Calculated properties

Calculations on trigonal GePbCSn (#156) with GGA-PBE yield a volumetric mass density of 7.364 g/cm3, a mean nearest-neighbour distance of 2.380 Å, a lattice parameter a of 3.498 Å, a lattice constant c of 8.734 Å and a mean first-shell distance at the Pb site of 2.388 Å.
With LDA, we obtain for rock-salt tin selenide (#225) a bulk modulus B of 59 GPa. Experiment gives SnSe (alpha-SnSe, GeS type, orthorhombic Pnma) a bulk modulus of 31.1 GPa (synchrotron powder XRD in DAC).
Calculations on orthorhombic CdPb2SSe2 (#71) with MACE-MPA-0 (machine-learned potential) yield a softest optical mode frequency at q = 0 (negative if unstable) of -66.55 cm^-1.
Calculations on Se (P3121) (+2% uniaxial strain along [0001], other dimensions held) with optB88-vdW (remark: without LO-TO splitting) yield a maximum zone-center phonon frequency (no LO-TO splitting) of 191 cm^-1. In the lab, unstrained Se (trigonal selenium, P3121) shows a highest zone-centre phonon of 237 cm⁻¹ (single crystal, A1, Raman).
Calculations on WO3 (P4/nmm) (-3% biaxial strain in the (001) plane, other dimensions held) with r²SCAN yield a softest optical mode frequency at q = 0 (negative if unstable) of -188.4 cm^-1.
With LDA, we obtain for orthorhombic Ta2W2Si3Ge (#25) an average DOS within approximately ±0.2 eV of the Fermi level of 0.532 states/eV per atom.
With rVV10, we obtain for orthorhombic silver(II) fluoride (-2% uniaxial strain along [100]) a calculated bandgap energy of 0.00 eV. As measured, unstrained AgF2 (alpha-AgF2, Pbca) has a band gap of 2.2 eV (ceramic, spectroscopic ellipsometry).
With HSE06@PBE, we obtain for tetragonal BiNaSSe (#109) (-1% biaxial strain in the (110) plane) (remark: doubtful: the k-points may have missed a band edge, or a crossing of bands) a calculated bandgap energy of 1.02 eV.
Calculations on hexagonal ordered Sn0.5Si0.5C (#187) with rev-vdW-DF2 yield an average volume per atom of 17.0 A^3/atom.
With PW91, we obtain for a sheet of VSe2 (remark: doubtful) a softest optical mode frequency at q = 0 (negative if unstable) of 134.8 cm^-1.
Calculations on CdCoO2 (P-4m2) (+1% uniaxial strain along [110]) with GGA-PBEsol yield a lattice parameter a of 3.358 Å, a lattice constant c of 4.773 Å, a volumetric mass density of 6.277 g/cm3, a mean nearest-neighbour distance of 1.999 Å, a shortest bond length from Cd to its first coordination sphere of 2.211 Å and a longest Cd bond length in the first coordination shell of 2.211 Å.
Calculations on CdZn3S2Te2 (Cmm2) with r²SCAN yield an average volume per atom of 25.3 A^3/atom.
With GGA-PBE, we obtain for trigonal ordered MgSe0.25Te0.75 (#156) (+1% biaxial strain in the (0001) plane, other dimensions held) a softest optical mode frequency at q = 0 (negative if unstable) of 32.33 cm^-1, an ε_∞ (isotropic average) of 5.335 and a static refractive index n(0) averaged over directions of 2.310.
Calculations on zinc-blende Si0.5Sn0.5 with PET-MAD-S 1.6 (machine-learned potential) yield an average volume per atom of 27.4 A^3/atom.
With GGA-PBE, we obtain for monoclinic SnHfSi2O8 (#3) (+2% biaxial strain in the (010) plane, other dimensions held) a mean nearest-neighbour distance of 1.862 Å, a shortest bond length from Si to its first coordination sphere of 1.811 Å and a longest Si bond length in the first coordination shell of 1.936 Å.
With PET-OMat-S+D3(BJ) (machine-learned potential), we obtain for rutile SnO2 (P42/mnm) an average volume per atom of 12.4 A^3/atom. Experimentally, it has a volume of 11.91 Å³/atom (diffraction).
Calculations on orthorhombic Mo2WSi6 (#21) (-0.8% uniaxial strain along [001]) with GGA-PBEsol yield an average volume per atom of 13.2 A^3/atom.
Calculations on rhombohedral MnNiO3 (#146) with PBEsol+U yield a calculated bandgap energy of 1.66 eV. Measurements on MnNiO3 (rhombohedral, R-3) find a band gap of 2.2 eV (nanostructure, UV-visible absorption).
With LDA, we obtain for trigonal Zn2CaAs2 (#164) an average volume per atom of 19.5 A^3/atom. When Zn2CaAs2 (P-3m1) is measured, the volume is 21.03 Å³/atom (diffraction).
Calculations on orthorhombic ordered Cd0.375Zn0.625 (#25) (at 12 GPa) with LDA yield an average DOS within approximately ±0.2 eV of the Fermi level of 0.243 states/eV per atom.
Calculations on Ba2SrSO6 (Fm-3m) with GGA-PBEsol (remark: without LO-TO splitting) yield a maximum zone-center phonon frequency (no LO-TO splitting) of 742 cm^-1.
Calculations on NiAs-type NiBi (P63/mmc) with r²SCAN yield a lattice parameter a of 4.122 Å, a lattice constant c of 5.232 Å, a volumetric mass density of 11.55 g/cm3, a mean nearest-neighbour distance of 2.666 Å, a shortest bond length from Ni to its first coordination sphere of 2.616 Å and a longest Ni bond length in the first coordination shell of 2.716 Å. As measured, it has a = 4.07, c = 5.35 Å (NiAs type).
With MACE-MPA-0 (machine-learned potential), we obtain for Al4P2BiSb (Pmm2) (+1.2% uniaxial strain along [010]) an average volume per atom of 25.6 A^3/atom.
With GGA-PBEsol, we obtain for GaAl2Sb3 (I-4m2) a volumetric mass density of 4.651 g/cm3, a mean nearest-neighbour distance of 2.661 Å, a lattice parameter a of 4.356 Å, a lattice constant c of 18.40 Å and a mean Sb-site bond distance (CN = 4) of 2.664 Å.
Calculations on orthorhombic niobium pentoxide (#59) (+1.2% biaxial strain in the (001) plane) with GGA-PBE yield an average in-plane stress (tensile positive) of 4.716 GPa.
Calculations on rhombohedral MoHfLi2O6 (#146) (-1.6% biaxial strain in the (0001) plane) with r²SCAN yield a calculated bandgap energy of 3.42 eV.
With HSE03, we obtain for tetragonal SnTi2Pb3O9 (#99) a calculated E_g (direct) of 3.343 eV.
Calculations on orthorhombic Ti3SrBa2O9 (#25) (-1% uniaxial strain along [010]) with PBE0 yield a calculated E_g (direct) of 4.610 eV.
With PBEsol+SOC, we obtain for a sheet of W2Mo2S5Se3 a calculated bandgap energy of 1.44 eV.
With r²SCAN, we obtain for Pb2NbSnO6 (I4/m) an average volume per atom of 13.6 A^3/atom.
With LDA, we obtain for B2 RuTi (Pm-3m) (remark: without LO-TO splitting) a maximum zone-center phonon frequency (no LO-TO splitting) of 233 cm^-1.
Calculations on cubic InPdLi2 (#216) (on the lattice of Li2PdAl) with AM05 yield an average DOS within approximately ±0.2 eV of the Fermi level of 0.332 states/eV per atom and a ⟨v_F⟩ of 9.537 10⁵ m/s.